| Formula | Space group | Case | Functional | Remark | Result | experiment |
|---|---|---|---|---|---|---|
| NaCa3Ta4N8 | #166 | - | r2SCAN meta-GGA | - | lattice constant a 6.298 Å; lattice constant c 16.75 Å; density 8.479 g/cm³; mean distance to the nearest neighbour 2.223 Å; shortest distance from Na to its first shell of neighbours 2.450 Å; longest distance from Na to its first shell of neighbours 2.450 Å | - |
| helium | #229 | at a pressure of 1.5 GPa | HSE06+D3 | doubtful: two programs disagree under rVV10 | lattice constant a 2.721 Å; mean distance to the nearest neighbour 2.357 Å; mean distance from the He site to its 8 nearest neighbours 2.357 Å | - |
| Ni5Al6 | #71 | (001) plane strained biaxially by -1% | r2SCAN meta-GGA | - | lattice constant a 3.959 Å; lattice constant b 5.703 Å; lattice constant c 12.00 Å; density 5.583 g/cm³; mean distance to the nearest neighbour 2.441 Å; shortest distance from Ni to its first shell of neighbours 2.422 Å | - |
| Ag2CuAu9 | #12 | - | r2SCAN meta-GGA | - | lattice constant a 14.04 Å; lattice constant b 5.814 Å; lattice constant c 5.009 Å; density 16.67 g/cm³; mean distance to the nearest neighbour 2.840 Å; β of the conventional cell 90.31 ° | - |
| PdIn2Br4Cl2 | #139 | uniaxial strain ε = -0.5% along [001] | r2SCAN meta-GGA | - | lattice constant a 7.220 Å; lattice constant c 9.869 Å; density 4.691 g/cm³; mean distance to the nearest neighbour 2.668 Å; shortest distance from Cl to its first shell of neighbours 2.327 Å; longest distance from Cl to its first shell of neighbours 2.327 Å | - |
| C16H4F6P2Se2 | #2 | at a pressure of 1.5 GPa | HSE06+D3 | - | lattice constant a 3.783 Å; lattice constant b 6.013 Å; lattice constant c 15.96 Å; density 2.461 g/cm³; mean distance to the nearest neighbour 1.345 Å; shortest distance from C to its first shell of neighbours 1.078 Å | - |
| Ti6PtIn | #200 | - | r2SCAN meta-GGA | - | lattice constant a 5.121 Å; density 7.383 g/cm³; mean distance to the nearest neighbour 2.558 Å; shortest distance from In to its first shell of neighbours 2.886 Å; longest distance from In to its first shell of neighbours 2.886 Å | - |
| orthorhombic silicon(IV) selenide | - | (001) plane strained biaxially by +1.5% | r2SCAN+D3(BJ) | - | lattice constant a 6.033 Å; lattice constant b 9.813 Å; lattice constant c 5.836 Å; density 3.576 g/cm³; mean distance to the nearest neighbour 2.281 Å; shortest distance from Si to its first shell of neighbours 2.281 Å | SiSe2 (Ibam): a = 5.76, b = 6.03, c = 9.76 Å (diffraction, on the paper's own axes); unstrained SiSe2 (Ibam): density 3.65 g/cm³ |
| CsTmS2 | #166 | - | GGA-PBEsol | - | lattice constant a 4.025 Å; lattice constant c 23.59 Å; density 5.506 g/cm³; mean distance to the nearest neighbour 2.897 Å; shortest distance from Cs to its first shell of neighbours 3.428 Å; longest distance from Cs to its first shell of neighbours 3.428 Å | a = 4.022, c = 23.941 Å |
| V3Cr4 | #148 | at a pressure of 5 GPa | r2SCAN meta-GGA | - | lattice constant a 10.71 Å; lattice constant c 4.964 Å; density 7.285 g/cm³; mean distance to the nearest neighbour 2.464 Å; shortest distance from Cr to its first shell of neighbours 2.459 Å; longest distance from Cr to its first shell of neighbours 2.505 Å | - |
| NbSi3C4 | #38 | at a pressure of 6 GPa | r2SCAN meta-GGA | - | lattice constant a 3.111 Å; lattice constant b 6.356 Å; lattice constant c 8.960 Å; density 4.222 g/cm³; mean distance to the nearest neighbour 1.902 Å; mean distance from the Nb site to its 4 nearest neighbours 2.039 Å | - |
| NbPt | #51 | - | r2SCAN meta-GGA | - | lattice constant a 4.625 Å; lattice constant b 2.789 Å; lattice constant c 5.030 Å; density 14.74 g/cm³; mean distance to the nearest neighbour 2.789 Å; shortest distance from Pt to its first shell of neighbours 2.789 Å | - |
| La2YMn4Sn4 | #71 | at a pressure of 4 GPa | r2SCAN meta-GGA | not the ground state | lattice constant a 4.633 Å; lattice constant b 7.172 Å; lattice constant c 15.12 Å; density 7.018 g/cm³; mean distance to the nearest neighbour 2.855 Å; shortest distance from Y to its first shell of neighbours 3.136 Å | - |
| FrCsAu6Se4 | #12 | (010) plane strained biaxially by +2.4% | HSE06 hybrid DFT | - | lattice constant a 16.55 Å; lattice constant b 6.293 Å; lattice constant c 11.82 Å; density 7.178 g/cm³; mean distance to the nearest neighbour 2.688 Å; shortest distance from Se to its first shell of neighbours 2.439 Å | - |
| YScGe2O7 | #5 | - | r2SCAN meta-GGA | - | lattice constant a 6.829 Å; lattice constant b 8.845 Å; lattice constant c 4.895 Å; density 4.484 g/cm³; mean distance to the nearest neighbour 1.825 Å; β of the conventional cell 101.5 ° | - |
| Au3Ga2 | #164 | - | r2SCAN meta-GGA | - | lattice constant a 4.413 Å; lattice constant c 5.564 Å; density 12.92 g/cm³; mean distance to the nearest neighbour 2.633 Å | - |